Calculations on LaN2OTa (Pmc2_1) with MACE-MPA-0 (machine-learned potential) yield a volume of 13.6 Å³/atom.
With DFT (PBEsol), we obtain for Hg3MgSSeTe2 (Pm) (remark: without LO-TO splitting) a highest zone-center phonon frequency of 301 cm-1.
With vdW-DF2, we obtain for barium copper arsenide (BaCuAs) (P-6m2) a volume of 27.9 Å³/atom.
With HSE06 hybrid DFT, we obtain for BeZn4S3Te2 (R3m) (+2% biaxial strain in the (10-10) plane) a volume of 22.8 Å³/atom.
Calculations on AlAs4BIn2 (R3m) with HSE06 hybrid DFT yield a formation energy of -0.10 eV/atom.
Calculations on vanadium iridium oxide (VIrO4) (Cmmm) (in the RuIrO4 lattice) with mBEEF yield a net magnetic moment of 0.15 μB/atom.
Calculations on titanium vanadium molybdenum oxide (TiVMo2O6) (R3) (ε_biax = +2.4% in the (0001) plane) with DFT-LDA (remark: doubtful) yield a net magnetic moment of 0.10 μB/atom.
Calculations on intermetallic PdNiSn (P4_2/mmc) with HSE06 hybrid DFT yield a lowest optical phonon at the zone centre (negative if imaginary) of -38.21 cm⁻¹.
With MACE-MPA-0+D3(BJ) (machine-learned potential), we obtain for Ga2PAs (P3m1) (+2.25% shear strain between [11-20] and [1-100]) (remark: without LO-TO splitting) a highest zone-center phonon frequency of 365 cm-1.
With RPA@r2SCAN, we obtain for titanium tungsten carbide (TiW2C2) (Immm) a formation energy of -0.32 eV/atom.
With BLYP, we obtain for potassium lithium selenide (KLiSe) (P-6m2) a hole mass (harmonic mean over directions) of 1.035 m_e.
Calculations on Ca3STe2 (P-3m1) with M08-HX yield a calculated smallest direct gap of 5.218 eV.
Calculations on intermetallic MnRuPdAl (F-43m) with WC (remark: not the ground state) yield a density of states within about 0.2 eV of the Fermi level of 0.556 states/eV per atom, a mean Fermi velocity of 1.711 10⁵ m/s, a spin polarisation near the Fermi level of 84.90 % and a largest spin moment on one atom of 3.321 μB.
Calculations on Al2CdSeTe3 (P1) with r2SCAN+D3(BJ)-ATM yield a static dielectric constant of 9.4.
In experiments on unstrained Co2GaMn (Fm-3m), the band gap is 0 eV (a metal, no gap). With HSE06 hybrid DFT, we obtain for Heusler Co2GaMn (Fm-3m) (+4.5% axial strain in the [111] direction) a calculated band gap of 0.00 eV.
In experiments on Pt (Fm-3m), the volume is 15.09 Å³/atom (diffraction). Calculations on Pt with EAM (force field) yield a volume of 15.1 Å³/atom.
With HLE17, we obtain for AsBSi2 (I-42d) (ε_biax = +0.75% in the (001) plane) a calculated smallest direct gap of 0.864 eV.
With r2SCAN meta-GGA, we obtain for Mg5SSeTe3 (R3m) (+1.6% axial strain in the [0001] direction) a static dielectric constant of 7.3.
Calculations on lanthanum yttrium tantalum oxide (La2Y3Ta2O12) (C2/m) with HISS+SOC (remark: doubtful: it includes the strain energy of another functional's geometry) yield an energy of mixing from La5Ta2O12 and Y5Ta2O12 in the C2/m structure of 27.33 meV/atom.
With SevenNet-l3i5 (machine-learned potential), we obtain for VMo2SiC4 (P3m1) (remark: doubtful: it relaxed to a cell whose proportions differ from the given one's by over 8%) a lowest optical phonon at the zone centre (negative if imaginary) of 34.98 cm⁻¹.
With r2SCAN meta-GGA, we obtain for Br2H2SSeTl4 (Pm) a mean distance from S to its nearest neighbour of 1.348 Å and a mean distance from Se to its nearest neighbour of 1.472 Å.
With DFT-LDA, we obtain for intermetallic MoWCo6 (Cmmm) a density of states within about 0.4 eV of the Fermi level of 1.243 states/eV per atom, a spin polarisation near the Fermi level of -9.87 % and a largest spin moment on one atom of 0.618 μB.
With DFT (PBEsol), we obtain for radium calcium oxide (Ra3CaO4) (Cmmm) (remark: doubtful) a hole mass (harmonic mean over directions) of 0.862 m_e.
With HSE06 hybrid DFT, we obtain for scandium gallium nitride (ScGaN2) (Cm) (-1% axial strain in the [010] direction) a longest distance from Sc to its first shell of neighbours of 2.183 Å and a mean transverse strain of 0.371 %.